DFT results

Task: estimate the PET-OMat-S (machine-learned potential) result for Ag2 Al1 Te4 Zn1 [Ama2, #40].
Answer: atomic volume 31 A^3/atom

Task: estimate the r²SCAN result for CaIrO3-type Ga2O3.
Answer: atomic volume 9 A^3/atom
Experimentally, Ga2O3 (C2/m) has a volume of 10.44 Å³/atom (273 K, diffraction).

Q: What does r²SCAN give for Si2 Sn1 Zr5 [I4/mcm, #140]?
A: The atomic volume is 20 A^3/atom.

Q: What does BEEF-vdW give for Cd2 Mg3 Te6 Zn1 [P-4m2, #115]?
A: The atomic volume is 35 A^3/atom.

Q: What does SevenNet-0 (machine-learned potential) give for Mn6 S4 Se1 Te1 [Cm, #8] (uniaxial [001] strain of +1%) (remark: not the ground state)?
A: The atomic volume is 25 A^3/atom.

Task: estimate the PET-MAD-S 1.6+D3(BJ) (machine-learned potential) result for Ge1 S2 [P42/nmc, #137] (3 GPa).
Answer: atomic volume 20 A^3/atom
In experiments on Ge1 S2 (I-42d) at ambient pressure, the volume is 22.88 Å³/atom (diffraction).

Q: What does PBEsol give for SrCd4Ge3 [P4/mmm]?
A: The atomic volume is 23 A^3/atom.

Task: estimate the PBEsol result for Hf2 Nb4 Sc1 Zr1 [Cm, #8].
Answer: atomic volume 20 A^3/atom

Q: What does r²SCAN give for kyanite (Al2SiO5) [P-1, #2] (biaxially strained by +2% in the (001) plane)?
A: The atomic volume is 9 A^3/atom.
When unstrained Al2SiO5 (P-1) is measured, the volume is 9.13 Å³/atom (diffraction).

Q: What does r²SCAN give for Al2Se3 [Pna21] (+0.8% uniaxial strain along [100])?
A: The atomic volume is 22 A^3/atom.
Experimentally, unstrained Al2Se3 (Cc) has a volume of 24.63 Å³/atom (diffraction).

Q: What does optPBE-vdW give for Al1 H6 Lu1 [R-3m, #166] (6 GPa)?
A: The atomic volume is 8 A^3/atom.

Task: estimate the r²SCAN result for S1 Sc3 [Cmcm, #63] (uniaxial [010] strain of +1.5%).
Answer: atomic volume 20 A^3/atom

Q: What does r²SCAN give for Al1 Mg2 Ni2 [Immm, #71]?
A: The atomic volume is 15 A^3/atom.

Task: estimate the PET-OMAD-S (machine-learned potential) result for Ba1 O3 Pt1 [P63/mmc, #194].
Answer: atomic volume 15 A^3/atom

Q: What does HSE06 give for Mn1 Ni7 [Fm-3m, #225] (8 GPa)?
A: The atomic volume is 11 A^3/atom.

Task: estimate the PBEsol result for PdAgSn4 [P4/mmm].
Answer: atomic volume 24 A^3/atom

Q: What does CHGNet 0.3.0 (machine-learned potential) give for Ir5 Ni3 [I-4m2, #119] (biaxially strained by -1.6% in the (001) plane)?
A: The atomic volume is 13 A^3/atom.

Q: What does SCAN give for In1 Sc1 Se2 [P-3m1, #164]?
A: The atomic volume is 26 A^3/atom.

Task: estimate the PET-OMat-S (machine-learned potential) result for B20 FeSi (8 GPa).
Answer: atomic volume 11 A^3/atom

Task: estimate the r²SCAN result for Fe5 Sn7 [I4mm, #107].
Answer: atomic volume 20 A^3/atom

Q: What does rVV10 give for S2 Se2 V1 W1 [P-3m1, #164]?
A: The atomic volume is 20 A^3/atom.

Q: What does HSE06+D3 give for CH4N2Se [P21212, #18] (2 GPa)?
A: The atomic volume is 10 A^3/atom.

Task: estimate the rVV10 result for wurtzite AlAs [P63mc, #186] (uniaxial [0001] strain of -2%).
Answer: atomic volume 24 A^3/atom
Measurements on unstrained AlAs (F-43m) find a volume of 22.67 Å³/atom (diffraction).

Q: What does GFN1-xTB (tight binding) give for Al1 Ga4 In1 N6 [Cmmm, #65] (uniaxial [001] strain of -0.8%)?
A: The atomic volume is 11 A^3/atom.